Computed values

| Crystal | Space group | Case | measured | Method | Result |
|---|---|---|---|---|---|
| Ba2TiRuO6 | Fm-3m | - | - | DFT (PBE) | calculated band-gap energy 0.00 eV |
| Zr3HfS8 | C222, No. 21 | - | - | HSE06@PBE | calculated band-gap energy 1.41 eV |
| WMoSi4 | Cmmm | +1.5% biaxial strain in the (100) plane | - | DFT (LDA) | lattice parameter a 4.474 Å; unit-cell parameter b 7.891 Å; c lattice constant 4.565 Å; ρ_calc 8.081 g/cm³; average nearest-neighbour interatomic distance 2.586 Å; shortest bond length from W to its first coordination sphere 2.586 Å |
| Pb2BiTaO6 | Fm-3m | - | - | DFT (LDA) | direction-averaged hole mass mh (harmonic mean) 0.337 m0 |
| gamma′-AlCu3 | - | (010)-plane biaxial strain: +1% | - | DFT (PBE) | density of states within about 0.2 eV of the Fermi energy 0.330 states/eV per atom; energy relative to the unstrained structure 1.512 meV atom⁻¹; half-trace of the in-plane stress tensor (compression negative) 2.308 GPa |
| 3R-tungsten disulfide | R3m, No. 160 | - | WS2 (P63/mmc): Young's modulus = 302.4 GPa (monolayer) | DFT (LDA) | shear modulus (VRH average) 54.42 GPa; polycrystalline Young's modulus (Hill) 130.6 GPa; C11 270.3 GPa; C12 62.13 GPa; C13 19.88 GPa |
| GeSi5N8 | I-4, No. 82 | - | - | DFT (LDA) | atomic volume 9.7 Å3/atom |
| CsCl-type CsAu | Pm-3m | - | volume = 38.60 Å³/atom (293 K, diffraction) | DFT (PBE) | atomic volume 41.7 Å3/atom |